{"compound": "TiBr2", "space_group": "P-3m1", "method": "r2SCANh", "theoretical VBM–CBM gap [eV]": 2.14}
{"compound": "MgBe2(PO4)2", "space_group": "C2", "method": "HSE06", "theoretical VBM–CBM gap [eV]": 7.44}
{"compound": "InKSc2Se4", "space_group": "C2/m", "method": "r2SCAN+rVV10", "cell volume per atom [Å^3/atom]": 25.3}
{"compound": "anatase O2Ti", "method": "r2SCAN", "net magnetic moment μ [μ_B/atom]": 0.00}
{"compound": "BCLi6Pr2", "space_group": "C2/m", "method": "r2SCAN+rVV10", "remark": "4f moments left out", "net magnetic moment μ [μ_B/atom]": 0.00}
{"compound": "CoSiTh", "space_group": "Immm", "method": "PBE", "net magnetic moment μ [μ_B/atom]": 0.00}
{"compound": "NaTl2LuF6", "space_group": "Pmma", "method": "r2SCAN", "theoretical VBM–CBM gap [eV]": 3.83}
{"compound": "MnO2", "space_group": "P-31m", "method": "r2SCAN", "largest atom-resolved magnetic moment [Bohr magnetons]": 2.41, "spontaneous magnetization [T]": 0.00, "FM stabilisation energy against the most favourable competing order [meV per magnetic atom]": -66.9, "measured": "MnO2 (rutile, P42/mnm): ordered moment = 2.34 μB (for Mn, neutron scattering)"}
{"compound": "FeS6Ti3", "space_group": "P-31c", "method": "r2SCAN", "ΔE_f [eV atom⁻¹]": -1.40}
{"compound": "La2CoGeSb", "space_group": "P4/nmm", "method": "r2SCAN", "remark": "the magnetic order is undecided", "largest atom-resolved magnetic moment [Bohr magnetons]": 1.72, "spontaneous magnetization [T]": 0.15, "spin polarization ratio at the Fermi energy (absolute value) [%]": 12, "FM stabilisation energy against the most favourable competing order [meV per magnetic atom]": 0.0}
{"compound": "Bi2CaS2Te2", "space_group": "R-3m", "method": "rev-vdW-DF2", "cell volume per atom [Å^3/atom]": 29.7}
{"compound": "AgCuSe", "space_group": "Cmcm", "method": "r2SCAN", "ρ [g/cm3]": 6.62, "atomization energy per atom [eV atom⁻¹]": 3.20, "measured": "AgCuSe (eucairite): density = 7.7 g/cm³"}
{"compound": "AgCl6K2Pd", "space_group": "Fm-3m", "method": "r2SCAN+rVV10", "net magnetic moment μ [μ_B/atom]": 0.06}
{"compound": "TaO2I", "space_group": "Cmcm", "method": "HSE06", "theoretical E_g (direct) [eV]": 1.85}
{"compound": "K4NiGe4", "space_group": "I-4", "method": "r2SCAN", "ρ [g/cm3]": 2.73, "energy above the convex hull of competing phases [meV per atom]": 101, "atomization energy per atom [eV atom⁻¹]": 2.79}
{"compound": "GdZnTl", "space_group": "P63/mmc", "method": "r2SCAN", "cell volume per atom [Å^3/atom]": 23.2}
{"compound": "MnO", "space_group": "Amm2", "method": "r2SCAN+U", "largest atom-resolved magnetic moment [Bohr magnetons]": 4.21, "measured": "MnO (Fm-3m): ordered moment = 4.79 μB (for Mn)"}
{"compound": "RhSn", "space_group": "Pm-3m", "method": "r2SCAN", "ΔE_f [eV atom⁻¹]": -0.30}
{"compound": "BeHF", "space_group": "C2/m", "method": "r2SCAN+rVV10", "cell volume per atom [Å^3/atom]": 10.6}
{"compound": "Ca2Cl5Cs", "space_group": "Cmcm", "method": "r2SCAN+rVV10", "ρ [g/cm3]": 2.30, "atomization energy per atom [eV atom⁻¹]": 4.07}
{"compound": "KClO4", "space_group": "P6222", "system": "no spin", "method": "r2SCAN", "ρ [g/cm3]": 1.93, "atomization energy per atom [eV atom⁻¹]": 2.96, "measured": "KClO4 (Pnma): density = 2520 kg/m³ (298 K)"}
{"compound": "Cl6In2Si", "space_group": "Fm-3m", "method": "DD-RSH-CAM with spin-orbit coupling", "theoretical energy by which the lowest direct gap exceeds the band gap with the DD-RSH-CAM functional [eV]": 0.81}
{"compound": "AgBiSe4Sn2", "space_group": "P2/m", "method": "HSEsol", "ΔE_f [eV atom⁻¹]": -0.34}
{"compound": "VCrRh6", "space_group": "Pmmn", "method": "r2SCAN", "cell volume per atom [Å^3/atom]": 13.5}
{"compound": "PtV2", "space_group": "Fm-3m", "method": "PBE", "net magnetic moment μ [μ_B/atom]": 0.00}
{"compound": "CoCsO2", "space_group": "I41/amd", "method": "r2SCAN+U", "largest atom-resolved magnetic moment [Bohr magnetons]": 2.70, "spontaneous magnetization [T]": 0.00, "FM stabilisation energy against the most favourable competing order [meV per magnetic atom]": -381, "measured": "CoCsO2 (Cmce): ordered moment = 2.628 μB (for Co, 300 K, neutron powder diffraction)"}
{"compound": "ZrNi4Si2", "space_group": "P42/mnm", "method": "r2SCAN", "ΔE_f [eV atom⁻¹]": -0.67}
{"compound": "AlBCdO4", "space_group": "I-4", "method": "AFQMC on cohesion (with the RPA's size correction)", "atomisation energy per atom calculated with AFQMC [eV atom⁻¹]": 5.64, "correlation share of E_coh [%]": 30}
{"compound": "β-ClNZr", "method": "rev-vdW-DF2", "exfoliation energy (E_exf) [meV Å⁻²]": 14.1}
{"compound": "AuPTe", "space_group": "P21", "method": "r2SCAN+rVV10", "net magnetic moment μ [μ_B/atom]": 0.00}
{"compound": "CoH6La", "space_group": "R-3m", "method": "r2SCAN", "ΔE_f [eV atom⁻¹]": -0.47}
{"compound": "AgAs2CrK4", "space_group": "Pmma", "method": "r2SCAN", "ΔE_f [eV atom⁻¹]": -0.40}